formula  space group  case  functional  remark  volume [Å³/atom]  experimental value
TiCuB  P-3m1  -  r2SCAN  -  11.6  -
ScLuSe<sub>2</sub>  P-3m1  -  rMS-RPBEl  -  21.6  -
Cd<sub>2</sub>Ag<sub>3</sub>SbO<sub>6</sub>  C2/m  -  PBEsol  -  14.9  -
RuVHf<sub>4</sub>N<sub>4</sub>  Cm  -  PBEsol  -  12.3  -
O  P41212  -  r²SCAN+D3(BJ)  -  18.2  -
GaV<sub>3</sub>C  Cmcm  at 3 GPa  r2SCAN  -  11.8  -
FeVSrP<sub>2</sub>  I-4m2  -  r2SCAN  doubtful  18.5  -
Bi2Sb4SeTe8  Cm  +3.6% biaxial strain in the (001) plane  MACE-MPA-0+D3(BJ) (machine-learned potential)  -  32.4  -
Co<sub>4</sub>Ir<sub>2</sub>MoNb  Amm2  -  HSE06  doubtful  13.7  -
CrHfF6  I4/mmm  at 3 GPa  SevenNet-0 (machine-learned potential)  -  17.1  -
HfCa<sub>3</sub>Sr<sub>3</sub>O<sub>8</sub>  C2/m  -1% uniaxial strain along [001]  r2SCAN  -  15.9  -
BiBa<sub>3</sub>O  Pm-3m  +2% biaxial strain in the (111) plane  vdW-DF3-opt1  -  32.2  -
Rn  P63/mmc  -  vdW-DF3-opt2  -  62.5  -
IrGe  P6<sub>3</sub>/mmc  -  PBEsol  -  16.0  IrGe (Pnma): volume 15.37 Å³/atom (diffraction)
AlAu<sub>7</sub>  Fm-3m  -  r2SCAN  -  17.2  -
Mg<sub>2</sub>STe  P-4m2  -  r2SCAN  -  27.7  -